{"compound": "Ni15Zn4Ge", "space_group": "P4/mmm", "method": "DFT-r2SCAN", "4p-projected electron count per Ge site in the occupied bands": 3.1, "band center ε_4p − EF of occupied Ge states [eV]": -4.97}
{"compound": "Ba2Ir2Sn2N", "space_group": "C2/m", "method": "DFT-r2SCAN", "elastic constant C44 [GPa]": 26.7, "elastic constant C55 [GPa]": 25.4, "elastic constant C66 [GPa]": 27.4, "elastic constant C15 [GPa]": -6.9, "elastic constant C25 [GPa]": 4.9, "elastic constant C35 [GPa]": 1.7}
{"compound": "Ca2TaPt3Si4", "space_group": "P-4m2", "method": "DFT-r2SCAN", "CIE 1976 lightness": 79, "a* value": -4, "CIELAB yellow-blue coordinate b*": 5, "CIELAB chroma C*": 6}
{"compound": "IrTe2", "space_group": "C2/m", "method": "DFT-r2SCAN", "remark": "metallic, and in good metals electrons carry most of the heat", "electronic thermal conductivity from the Wiedemann–Franz law at room temperature [W/m·K]": 24, "B/G": 1.80, "compressional wave velocity [km/s]": 4.04, "shear-wave speed cs [km/s]": 2.28, "average sound velocity [km/s]": 2.54, "Debye characteristic temperature [K]": 261, "minimum lattice contribution to the thermal conductivity [W/m·K]": 0.57, "expt.": "Debye temperature = 240 K (polycrystal, calorimetric, low-temperature specific heat)"}
{"compound": "La4PNSe2", "space_group": "P2/m", "method": "r2SCAN+rVV10", "imaginary dielectric function ε2 (interband only) at 3 eV": 4.2, "imaginary dielectric function ε2 (interband only) at 5 eV": 7.2}
{"compound": "PdPt5Cu6", "space_group": "P2/m", "method": "DFT-r2SCAN", "4d-projected electron count per Pd site in the occupied bands": 9.4, "band center ε_4d − EF of occupied Pd states [eV]": -2.62, "5d-projected electron count per Pt site in the occupied bands": 9.2, "band center ε_5d − EF of occupied Pt states [eV]": -2.96, "3d-projected electron count per Cu site in the occupied bands": 9.7, "band center ε_3d − EF of occupied Cu states [eV]": -2.30}
{"compound": "TaIr2Zn", "space_group": "Pmmm", "method": "DFT-r2SCAN", "plasma frequency [eV]": 6.00, "Fermi velocity vF (rms) [×10⁵ m/s]": 7.07, "λ × ρ0 [×10⁻¹⁶ Ω m²]": 10.2, "ħω_p,min [eV]": 3.08, "largest intraband plasma frequency [eV]": 7.20, "resistivity scaling figure of merit ρλ for the best axis [×10⁻¹⁶ Ω m²]": 6.50}
{"compound": "K2PuZrTe4", "space_group": "P2/m", "method": "r2SCAN+rVV10", "net magnetization [μ_B/atom]": 0.00}